Tl$_5$F$_3$Br$_2$ (space group No. 12), S at the Br position ($\mathrm{S_{Br}}$), 25% S doping | DD-RSH-CAM | calculated largest energy gap near the Fermi level: 1.543 eV | calculated HOMO-LUMO gap: 1.219 eV
GaAlBAs3 (space group Cm) | DD-r2SCANH | calculated largest energy gap near the Fermi level: 1.394 eV | calculated HOMO-LUMO gap: 1.394 eV
Ca$_4$LaB$_3$O$_{10}$ (space group No. 8), Cl at the O position ($\mathrm{Cl_{O}}$) (site 2 of 6), 1 out of 20 | HSE06 hybrid DFT | calculated largest energy gap near the Fermi level: 2.741 eV | calculated HOMO-LUMO gap: 2.346 eV | total magnetic moment per cell: 1 Bohr magnetons | largest local magnetic moment (spin contribution): 0.114 Bohr magnetons
Zn$_3$S$_2$Te (space group No. 44) | DD-r2SCANH | calculated largest energy gap near the Fermi level: 2.612 eV | calculated HOMO-LUMO gap: 2.612 eV
La$_2$Y$_2$Zr$_3$O$_{12}$ (space group No. 148), Lu at the La position ($\mathrm{Lu_{La}}$), 1 out of 4 | HISS+SOC | calculated largest energy gap near the Fermi level: 6.530 eV | calculated HOMO-LUMO gap: 6.530 eV
FrRb$_2$Ag$_3$As$_2$ (space group No. 166), Si at the As position ($\mathrm{Si_{As}}$), 1 out of 8 | HSE06 hybrid DFT | calculated largest energy gap near the Fermi level: 1.097 eV | calculated HOMO-LUMO gap: 0.000 eV | total magnetic moment per cell: 1 Bohr magnetons | largest local magnetic moment (spin contribution): 0.176 Bohr magnetons
K$_2$Mn$_3$S$_4$ (space group No. 13), neutral K vacancy ($\mathrm{V_{K}}$) (site 2 of 2), 36-atom simulation cell | HISS (remark: not the ground state) | calculated largest energy gap near the Fermi level: 2.810 eV | total magnetic moment per cell: 59 Bohr magnetons | largest local magnetic moment (spin contribution): 4.489 Bohr magnetons
ordered In$_{0.5}$Al$_{0.5}$P$_{0.25}$Sb$_{0.75}$ (space group No. 1) | HISS | calculated largest energy gap near the Fermi level: 1.235 eV | calculated HOMO-LUMO gap: 1.235 eV
hexagonal ZnTiO$_3$, Si at the Zn position ($\mathrm{Si_{Zn}}$), 1 out of 8 | HSE06 hybrid DFT | calculated largest energy gap near the Fermi level: 3.513 eV | calculated HOMO-LUMO gap: 0.280 eV | total magnetic moment per cell: 2 Bohr magnetons | largest local magnetic moment (spin contribution): 0.408 Bohr magnetons; vs lab value: undoped ZnTiO3 (R-3): band gap 3.1 eV
ordered Ga$_{0.375}$Al$_{0.625}$Sb (space group No. 160) | HSE06 hybrid DFT | calculated largest energy gap near the Fermi level: 1.252 eV | calculated HOMO-LUMO gap: 1.252 eV
BaRhO6I (space group P312) | DFT-LDA (remark: doubtful) | calculated largest energy gap near the Fermi level: 0.790 eV
PbSn$_2$Se$_2$Te (space group No. 4), Bi at the Sn position ($\mathrm{Bi_{Sn}}$), 1 out of 8 | DFT-LDA | calculated largest energy gap near the Fermi level: 0.285 eV | calculated HOMO-LUMO gap: 0.000 eV
ordered GeS$_{0.125}$Se$_{0.75}$Te$_{0.125}$ (space group No. 1), Cl at the Se position ($\mathrm{Cl_{Se}}$) (site 3 of 6), 1 out of 12 | HSE06 hybrid DFT | calculated largest energy gap near the Fermi level: 0.723 eV | calculated HOMO-LUMO gap: 0.000 eV
ordered In$_{0.6}$Ga$_{0.4}$P$_{0.4}$Sb$_{0.6}$ (space group No. 5), Zn at the Ga position ($\mathrm{Zn_{Ga}}$), 1 out of 6 | HSE06 hybrid DFT | calculated largest energy gap near the Fermi level: 0.745 eV | calculated HOMO-LUMO gap: 0.000 eV
ZnGePAs (space group No. 9) | MGGAC | calculated largest energy gap near the Fermi level: 1.800 eV | calculated HOMO-LUMO gap: 1.800 eV
Ga3P2As (space group P3m1) | PBE0 | calculated largest energy gap near the Fermi level: 2.419 eV | calculated HOMO-LUMO gap: 2.419 eV
velikite (Cu$_2$HgSnS$_4$) | r2SCAN0 (remark: doubtful: the step to a band edge, which was taken from another method's bands, may not hold here) | calculated largest energy gap near the Fermi level: 1.653 eV | calculated HOMO-LUMO gap: 1.653 eV; vs lab value: band gap 0.83 eV (powder, UV/Vis/NIR diffuse reflectance)
Mg$_2$SiO$_4$ (space group No. 36), Sn at the Si position ($\mathrm{Sn_{Si}}$), 1 out of 6 | r2SCAN-L | calculated largest energy gap near the Fermi level: 4.567 eV | calculated HOMO-LUMO gap: 4.567 eV; vs lab value: undoped Mg2SiO4 (forsterite, Pnma): band gap 8.4 eV (single crystal)
ordered Mg$_{0.5}$Cd$_{0.5}$S$_{0.5}$Te$_{0.5}$ (space group No. 156), Se at the Te position ($\mathrm{Se_{Te}}$) (site 1 of 3), 1 out of 12 | HSE06 hybrid DFT | calculated largest energy gap near the Fermi level: 1.509 eV | calculated HOMO-LUMO gap: 1.509 eV
NaZnSO$_4$F (space group No. 15), neutral O vacancy ($\mathrm{V_{O}}$) (site 2 of 2), 32-atom simulation cell | r2SCAN meta-GGA | calculated largest energy gap near the Fermi level: 4.476 eV | calculated HOMO-LUMO gap: 4.476 eV
SrSiO3 (space group Pm-3m) | DD-PBE0+SOC | calculated largest energy gap near the Fermi level: 5.714 eV | calculated HOMO-LUMO gap: 5.714 eV
monoclinic As$_2$Te$_3$ | HSE06+D3(BJ) | calculated largest energy gap near the Fermi level: 0.615 eV | calculated HOMO-LUMO gap: 0.615 eV; vs lab value: band gap 0.43 eV
TaNbO5 (space group C2), Cl substituting for O (site 1 of 6), 1 in 20 | HSE06 hybrid DFT (remark: doubtful: a missing or small moment may come from starting with too little spin, or none) | calculated largest energy gap near the Fermi level: 3.853 eV | calculated HOMO-LUMO gap: 0.000 eV
In$_2$Al$_4$P$_3$As$_3$ (space group No. 156) | r2SCAN+D3(BJ)-ATM | calculated largest energy gap near the Fermi level: 1.312 eV | calculated HOMO-LUMO gap: 1.312 eV
LaNi2O4 (space group C2/c) | r2SCAN50 (remark: doubtful) | calculated largest energy gap near the Fermi level: 4.685 eV
La3Au3Sb4 (space group I-43d), Ag substituting for Au, 1 in 12 | DFT (PBEsol) | calculated largest energy gap near the Fermi level: 0.530 eV | calculated HOMO-LUMO gap: 0.530 eV; vs lab value: undoped La3Au3Sb4 (I-43d): band gap 0.15 eV (polycrystal, optical reflectivity)
Cd$_4$Zn$_3$S$_4$Se$_3$ (space group No. 160), neutral Cd vacancy ($\mathrm{V_{Cd}}$) (site 1 of 4), 42-atom simulation cell | DFT (PBEsol) (remark: doubtful: the moment doesn't fit the electron count, so bands are partly filled on this k-mesh) | calculated largest energy gap near the Fermi level: 0.745 eV | calculated HOMO-LUMO gap: 0.000 eV
Cd$_3$S$_2$Te (space group No. 186), neutral S vacancy ($\mathrm{V_{S}}$) (site 2 of 2), 48-atom simulation cell | MS1 | calculated largest energy gap near the Fermi level: 0.488 eV | calculated HOMO-LUMO gap: 0.488 eV
CdI2-type SiS$_2$ (space group No. 164), Cd at the Si position ($\mathrm{Cd_{Si}}$), 1 out of 9 | HSE06 hybrid DFT | calculated largest energy gap near the Fermi level: 1.551 eV | calculated HOMO-LUMO gap: 0.000 eV
ordered SnSe$_{1.5}$Te$_{0.5}$ (space group No. 6), neutral Te antisite on the Sn site ($\mathrm{Te_{Sn}}$) (next to 5 Se and 1 Te), 24-atom simulation cell | HSE06+D3(BJ) | calculated largest energy gap near the Fermi level: 0.445 eV | calculated HOMO-LUMO gap: 0.445 eV
orthorhombic perovskite KMnF$_3$ (space group No. 62), O at the F position ($\mathrm{O_{F}}$) (3-fold site), 8.33% O doping | HSE06 hybrid DFT (remark: not the ground state; doubtful: this method may have relaxed the cell to another structure than the given one) | calculated largest energy gap near the Fermi level: 2.059 eV | calculated HOMO-LUMO gap: 2.059 eV
Mg$_3$Zn$_3$S$_4$Te$_2$ (space group No. 156) | HSE12s | calculated largest energy gap near the Fermi level: 1.151 eV | calculated HOMO-LUMO gap: 1.151 eV